Computed values

crystal; space group; case; theory; remark; magnetic moment [μ_B/atom]; measured
NiClI; -; freestanding sheet, in-plane strain: +0.5%, biaxial; vdW-DF2; -; 0.67; -
Sn4Mn6ScGe2; P6/mmm, #191; -; SCAN; -; 1.07; -
Cu3Co3VNb; P-4m2, #115; -; BLYP; -; 0.20; -
Ni3PdCo2Fe2; Pmm2, #25; -; r2SCAN+rVV10; -; 1.50; -
MoCrBiO6; P4_2nm, #102; -; DFT (r2SCAN); -; 0.33; -
V2Pt2O7; Fd-3m, #227; -; DFT (r2SCAN); -; 0.36; -
SbVAs2I2; P-6m2, #187; -; PBE+D3(BJ); -; 0.16; -
AlAg2Co; P3m1, #156; at 5 GPa; LDA (VWN); doubtful; 0.20; -
Ni2AgLiO4; P2/m, #10; -; WC; -; 0.18; -
VTaS2; R-3m, #166; -; DFT (PBE); doubtful; 0.16; -
TiWCN; P3m1; -3% uniaxial strain along [0001]; DFT-LDA; -; 0.00; -
CrCuS2; R3m, #160; (0001) biaxial strain, ε = +3%; DFT (PBEsol); -; 0.75; -
cubic perovskite FeSrO3; -; ferromagnetic (001) planes stacked antiferromagnetically; PW91; -; 0.00; FeSrO3 (Pm-3m): saturation moment per atom = 0.7 μB (in a saturating field, 4 K, pulsed-field magnetization along [111])
Mn2ZrTiO6; R3; -; PBE0; -; 0.00; -
ReWSe4; P-6m2, #187; -; MS2; -; 0.02; -
FeCdCuF6; P-31c, #163; -; DFT (r2SCAN); -; 0.56; -
L12 Co3Ti; Pm-3m, #221; at 8 GPa; DFT (PBEsol); doubtful; 0.11; -
LaNdCuO4; I4mm; -; DFT (PBEsol); -; 0.38; -
Pb2FeNbO6; P4/mmm; +1.6% biaxial strain in the (001) plane; DFT (PBEsol); -; 0.34; -
RuMnO3; R3c, #161; (0001) biaxial strain, ε = +2%; DFT (PBE); -; 0.60; -
AlMn2B; Pmn2_1, #31; -; DFT (PBEsol); -; 0.85; -
Ni2PtFe; Pmmm, #47; (001) biaxial strain, ε = +1.6%; WC; -; 1.09; -
γ-Ni; -; (111) biaxial strain, ε = -1%; DFT (PBE); -; 0.61; unstrained Ni (Fm-3m): saturation moment per atom = 0.6 μB (bulk)
Na2PrTe2F; Cmmm; on the lattice of Na2ScTe2F; DFT (PBE); -; 0.33; -